Simulation summary

r2SCAN+D4 run on tetragonal ThNBr (thorium nitride bromide) (space group P4/nmm) (remark: without LO-TO splitting) finished: highest-frequency Γ mode without LO–TO splitting = 570 cm^-1
r2SCAN run on MgAl2O4 (space group R32) (remark: without LO-TO splitting) finished: highest-frequency Γ mode without LO–TO splitting = 1030 cm^-1; vs measured: MgAl2O4 (cubic spinel, Fd-3m): highest zone-centre phonon 768 cm⁻¹ (single crystal, confocal Raman)
r2SCAN run on cubic CsCaCoH6 (space group F-43m) (remark: without LO-TO splitting) finished: highest-frequency Γ mode without LO–TO splitting = 1773 cm^-1
r2SCAN+rVV10 run on cubic Zr3Pd4As4 (space group P-43m) (remark: without LO-TO splitting) finished: highest-frequency Γ mode without LO–TO splitting = 238 cm^-1
r2SCAN+rVV10 run on monoclinic HfClF3 (space group P21/m) (remark: without LO-TO splitting) finished: highest-frequency Γ mode without LO–TO splitting = 525 cm^-1
r2SCAN+D4 run on monoclinic TeCl2 (tellurium dichloride) (space group P21/m) (remark: without LO-TO splitting) finished: highest-frequency Γ mode without LO–TO splitting = 335 cm^-1
r2SCAN run on orthorhombic RbNbWO6 (space group P212121) (remark: without LO-TO splitting) finished: highest-frequency Γ mode without LO–TO splitting = 993 cm^-1
r2SCAN+rVV10 run on defect chalcopyrite cadmium indium selenide (remark: without LO-TO splitting) finished: highest-frequency Γ mode without LO–TO splitting = 220 cm^-1
r2SCAN+rVV10 run on PdGe2Se2S2 (space group P2/m) (remark: without LO-TO splitting) finished: highest-frequency Γ mode without LO–TO splitting = 384 cm^-1
r2SCAN run on triclinic Cs2BiReO6 (space group P-1) (remark: without LO-TO splitting) finished: highest-frequency Γ mode without LO–TO splitting = 996 cm^-1
r2SCAN+rVV10 run on tetragonal Na2ZnBr4 (space group I-42m) (remark: without LO-TO splitting) finished: highest-frequency Γ mode without LO–TO splitting = 220 cm^-1
r2SCAN run on rhombohedral KC4N3 (potassium tricyanomethanide) (space group R-3c) (remark: without LO-TO splitting) finished: highest-frequency Γ mode without LO–TO splitting = 2282 cm^-1